Calculations on B5P4Sb (space group No. 44) with r2SCAN+D3(BJ) yield a calculated lowest direct bandgap of 0.741 eV.
With evGW@r2SCAN, we obtain for TaKAs2 (space group No. 122) (under biaxial strain of +0.8% in the (001) plane) a calculated lowest direct bandgap of 1.365 eV.
Calculations on rhombohedral LaAlO3 (space group R-3c) with GW (G0W0@HSE06) yield a calculated lowest direct bandgap of 5.736 eV. In experiments on it, the band gap is 5.6 eV (single crystal, optical measurement).
Calculations on NaZnTeH (space group R-3m) with HSE06 yield a calculated lowest direct bandgap of 3.233 eV.
With HSE06, we obtain for ordered In0.5Al0.5P0.25As0.75 (space group No. 156) (under biaxial strain of -1.2% in the (10-10) plane) a calculated lowest direct bandgap of 1.627 eV, an energy relative to the unstrained structure of 3.165 meV atom⁻¹ and a mean in-plane stress (negative in compression) of -1.713 GPa.
With PBEsol, we obtain for RbScO2 (space group R-3m) a calculated lowest direct bandgap of 3.605 eV.
With PBEsol+D3(BJ)+U, we obtain for AlHg2AgS4 (space group No. 121) a calculated lowest direct bandgap of 0.485 eV.
Calculations on CsBr2 (space group No. 12) with r²SCAN yield a calculated lowest direct bandgap of 2.229 eV.